According to vdW-DF3-opt2, cubic ZrPtPb (F-43m) has a volume of 22.4 Å³/atom.
According to CHGNet 0.3.0 (machine-learned potential), La2FeScSe6 (Fm-3m) (at 3 GPa) has a volume of 22.1 Å³/atom.
According to r2SCAN, orthorhombic Hf3Zr2TiAu6 (Cmm2) has a volume of 19.1 Å³/atom.
At the SevenNet-0 (machine-learned potential) level, trigonal BaScO6I (P312) shows a volume of 16.3 Å³/atom.
According to HSE06, Magnéli phase Ti9O17 (+1% biaxial strain parallel to (010)) has a volume of 10.5 Å³/atom. Experiment gives unstrained Ti9O17 (P-1) a volume of 10.45 Å³/atom (diffraction).
At the PET-OMat-S (machine-learned potential) level, Zr8Co4SnSb3 (Cm) shows a volume of 19.9 Å³/atom.
According to r2SCAN, monoclinic Sc4As2SbSe (P2/m) (+1.2% biaxial strain parallel to (001)) has a volume of 22.1 Å³/atom.
At the r2SCAN level, hexagonal PuNi5 (P6/mmm) (+0.5% biaxial strain parallel to (0001)) (remark: doubtful) shows a volume of 13.4 Å³/atom. In the lab, unstrained PuNi5 (P6/mmm) shows a volume of 13.62 Å³/atom (diffraction).
According to MACE-MPA-0 (machine-learned potential), orthorhombic Pd5Bi (Cmme) has a volume of 16.9 Å³/atom.
At the PBEsol level, orthorhombic Pb4Se3Te (Cmmm) shows a volume of 29.7 Å³/atom.
According to PBEsol, chalcopyrite CdGeAs2 (I-42d) (-2.4% biaxial strain parallel to (100)) has a volume of 24.5 Å³/atom.
At the r2SCAN level, monoclinic Ag2CuAu9 (C2/m) shows a volume of 17.0 Å³/atom.
According to HSE06, MgTl2Se4 (P-42m) has a volume of 29.8 Å³/atom.
According to r2SCAN+rVV10, tetragonal Sc5HfLi4 (P4/mmm) has a volume of 21.5 Å³/atom.
According to MACE-MPA-0 (machine-learned potential), monoclinic Sr2IrCd2 (C2/m) has a volume of 29.1 Å³/atom.
According to SevenNet-0 (machine-learned potential), monoclinic GeCu3O4 (Pc) has a volume of 12.4 Å³/atom.